Simulation summary

alpha-BiB3O6 [C2]; r2SCAN meta-GGA; K_0: 52 GPa [experiment: bulk modulus 38 GPa (high-pressure powder XRD)]